{"compound": "orthorhombic KCuVS3", "space_group": "Cmcm", "method": "DFT (r2SCAN)", "V/N [Å³ per atom]": 20}
{"compound": "monoclinic La2CdMnO6", "space_group": "P21/c", "method": "DFT-PBE", "maximum local moment m_max [Bohr magnetons]": 2.43, "spontaneous magnetization [T]": 0.00, "E(lowest non-FM order) − E(FM) [meV per magnetic atom]": 0.0}
{"compound": "Cs3BiF6", "space_group": "P21/c", "method": "DFT (r2SCAN)", "volumetric mass density [g/cc]": 4.83, "E_coh per atom [eV atom⁻¹]": 3.79}
{"compound": "orthorhombic K2MnO2", "space_group": "Ibam", "method": "DFT (r2SCAN)", "maximum local moment m_max [Bohr magnetons]": 3.79, "spontaneous magnetization [T]": 0.00, "E(lowest non-FM order) − E(FM) [meV per magnetic atom]": -217}
{"compound": "cubic Y2AuIn", "space_group": "Fm-3m", "method": "DFT-PBE", "volumetric mass density [g/cc]": 8.03, "signed distance to the hull of all other phases (positive above) [meV atom⁻¹]": 52, "E_coh per atom [eV atom⁻¹]": 4.09, "D(E_F) [per eV per atom]": 0.65}
{"compound": "tetragonal Ra3Mo2O5N2", "space_group": "I4/mmm", "method": "DFT (r2SCAN)", "maximum local moment m_max [Bohr magnetons]": 0.38, "spontaneous magnetization [T]": 0.00, "E(lowest non-FM order) − E(FM) [meV per magnetic atom]": -111}
{"compound": "YAuSCl2", "space_group": "Pnma", "method": "DFT (r2SCAN)", "formation energy [eV atom⁻¹]": -1.8}
{"compound": "tetragonal NpGa6", "space_group": "I4/mcm", "method": "DFT (r2SCAN)", "maximum local moment m_max [Bohr magnetons]": 3.79, "spontaneous magnetization [T]": 0.00, "unsigned degree of spin polarisation at E_F [%]": 0.0, "E(lowest non-FM order) − E(FM) [meV per magnetic atom]": -23}
{"compound": "ScBeSiP", "space_group": "P4/nmm", "method": "DFT (r2SCAN)", "formation energy [eV atom⁻¹]": -0.7}
{"compound": "trigonal Cr3TeBr4Cl3", "space_group": "P3m1", "method": "r²SCAN+rVV10", "computed minimum direct band gap [eV]": 1.76}
{"compound": "tetragonal BaLa2Se4", "space_group": "I-42d", "method": "r²SCAN+rVV10", "energy to release solid Se [eV per Se atom]": 2.79, "first-step mass loss due to Se release [%]": 10.8}
{"compound": "orthorhombic K2ZnSi", "space_group": "Cmcm", "method": "DFT (r2SCAN)", "formation energy [eV atom⁻¹]": -0.1}
{"compound": "EuCdBr4", "space_group": "P2/m", "method": "r²SCAN+rVV10", "volumetric mass density [g/cc]": 5.06, "signed distance to the hull of all other phases (positive above) [meV atom⁻¹]": 59, "E_coh per atom [eV atom⁻¹]": 3.24, "D(E_F) [per eV per atom]": 0.12}
{"compound": "orthorhombic CaPt2Zn3", "space_group": "Cmcm", "method": "DFT (r2SCAN)", "volumetric mass density [g/cc]": 9.34, "E_coh per atom [eV atom⁻¹]": 3.58, "D(E_F) [per eV per atom]": 0.27}
{"compound": "RbSbSe2", "space_group": "P-1", "method": "r²SCAN+rVV10", "computed minimum direct band gap [eV]": 1.81}
{"compound": "CdCl2-type CoCl2", "space_group": "R-3m", "method": "r²SCAN+rVV10", "exchange splitting of the conduction band minimum [eV]": 0.00}
{"compound": "MnTaO2N", "space_group": "Cc", "method": "DFT (r2SCAN)", "total magnetic moment per atom [μB/atom]": 0.0}
{"compound": "LaCu4Zn2", "space_group": "I4/mmm", "method": "DFT (r2SCAN)", "V/N [Å³ per atom]": 15}
{"compound": "Ti2VRh3As3", "space_group": "I-4m2", "method": "DFT (r2SCAN)", "signed distance to the hull of all other phases (positive above) [meV atom⁻¹]": 46, "D(E_F) [per eV per atom]": 0.21}
{"compound": "rhombohedral Nd3Pt3Bi4", "space_group": "R3m", "method": "DFT (r2SCAN)", "remark": "4f moments left out; the magnetic order is undecided", "maximum local moment m_max [Bohr magnetons]": 0.11, "spontaneous magnetization [T]": 0.03, "unsigned degree of spin polarisation at E_F [%]": 20}
{"compound": "hexagonal CsYTe2", "space_group": "P63/mmc", "method": "r²SCAN+rVV10", "volumetric mass density [g/cc]": 5.11, "signed distance to the hull of all other phases (positive above) [meV atom⁻¹]": -89, "E_coh per atom [eV atom⁻¹]": 4.21}
{"compound": "rucklidgeite (PbBi2Te4)", "space_group": "R-3m", "method": "r²SCAN+rVV10", "total magnetic moment per atom [μB/atom]": 0.0}
{"compound": "monoclinic Te3O8", "space_group": "C2", "method": "hybrid DFT (HSE06)", "computed minimum direct band gap [eV]": 3.24}
{"compound": "tetragonal LuZrIrZn", "space_group": "P4/nmm", "method": "DFT (r2SCAN)", "modulus of rigidity [GPa]": 44, "modulus of elasticity [GPa]": 117}
{"compound": "rhombohedral TiNbCN", "space_group": "R3m", "method": "DFT (r2SCAN)", "formation energy [eV atom⁻¹]": -1.2}
{"compound": "tetragonal ordered Sr0.5Ca0.5S", "space_group": "P4/mmm", "method": "r²SCAN+rVV10", "formation energy [eV atom⁻¹]": -2.5}
{"compound": "rhombohedral NaIrS2", "space_group": "R-3m", "method": "r²SCAN+rVV10", "formation energy [eV atom⁻¹]": -0.9}
{"compound": "TlAl2F7", "space_group": "Cmcm", "method": "hybrid DFT (HSE06)", "computed minimum direct band gap [eV]": 5.28}
{"compound": "AuSn2", "space_group": "Pa-3", "method": "DFT (r2SCAN)", "V/N [Å³ per atom]": 25, "expt.": "AuSn2 (Pbca): volume = 23.72 Å³/atom (diffraction)"}
{"compound": "tetragonal ordered CuGa0.5Al0.5Se2", "space_group": "I-42m", "method": "DFT (r2SCAN)", "formation energy [eV atom⁻¹]": -0.7}
{"compound": "orthorhombic TaNiP2", "space_group": "Pnma", "method": "DFT-PBE", "volumetric mass density [g/cc]": 9.05, "signed distance to the hull of all other phases (positive above) [meV atom⁻¹]": -3, "E_coh per atom [eV atom⁻¹]": 5.68, "D(E_F) [per eV per atom]": 0.29}
{"compound": "tetragonal SrNiAl4Si2", "space_group": "P4/mmm", "method": "DFT (r2SCAN)", "modulus of rigidity [GPa]": 62, "modulus of elasticity [GPa]": 152}